How well do first-principles methods describe full-Heusler LuPd2Sn?

Superconducting temperature. Calculations give 2.4 K with anisotropic Eliashberg theory in PBEsol and 2.3 K with isotropic Eliashberg theory in PBEsol. Experiment gives 3.05 K (by transport measurements) and 3.11 K (BiF3 type).

Volume. Calculations give 18.82 Å³/atom with MACE-MPA-0 (machine-learned potential), 18.98 Å³/atom with rev-vdW-DF2, 18.67 Å³/atom with HSE06, 19.18 Å³/atom with optPBE-vdW, 19.03 Å³/atom with PBE, 18.47 Å³/atom with r2SCAN+SOC, 18.19 Å³/atom with OFR2, 18.15 Å³/atom with PBEsol, 17.59 Å³/atom with LDA, 18.14 Å³/atom with PET-OMAD-S (machine-learned potential), 18.41 Å³/atom with vdW-DF-cx, 19.23 Å³/atom with optB88-vdW, 18.97 Å³/atom with SevenNet-l3i5 (machine-learned potential) and 18.51 Å³/atom with r2SCAN. Measurements give 18.34 Å³/atom (diffraction).

Lattice constant a. Calculations give 6.665 Å with r2SCAN and 6.622 Å with PBEsol. In the lab it is 6.645 Å (diffraction), 6.644 Å (powder X-ray diffraction) and 6.64 Å (polycrystal, powder X-ray diffraction).

Band gap. Calculations give 0.00 eV with OFR2, 0.00 eV with revTPSS, 0.00 eV with rev-vdW-DF2, 0.00 eV with PBE, 0.00 eV with vdW-DF-cx, 0.00 eV with PBEsol, 0.00 eV with optPBE-vdW, 0.00 eV with HSE06, 0.00 eV with r2SCAN+SOC, 0.00 eV with AM05, 0.00 eV with LAK, 0.00 eV with WC, 0.00 eV with r2SCAN and 0.00 eV with LDA. Measurements give 0 eV (a metal, no gap).

Debye temperature. Calculations give 209.8 K with PET-OMAD-S (machine-learned potential), 214.1 K with optB88-vdW, 215 K with r2SCAN and 212.4 K with PBEsol. In the lab it is 246 K (cubic L21 Heusler, ceramic, calorimetric, relaxation calorimetry).

Electron-phonon coupling. Calculations give 0.74 with linear response in PBEsol, 0.767 with PBEsol and 0.842 with r2SCAN. Measurements give 0.58 (polycrystal, by McMillan's formula, inverted McMillan formula from Tc and the Debye temperature).

Resistivity at 300 K. Calculations give 42.21 μΩ cm with r2SCAN and 42.52 μΩ cm with PBEsol. Measurements give 64.4 μΩ cm (polycrystal, 300 K, ac van der Pauw four-probe).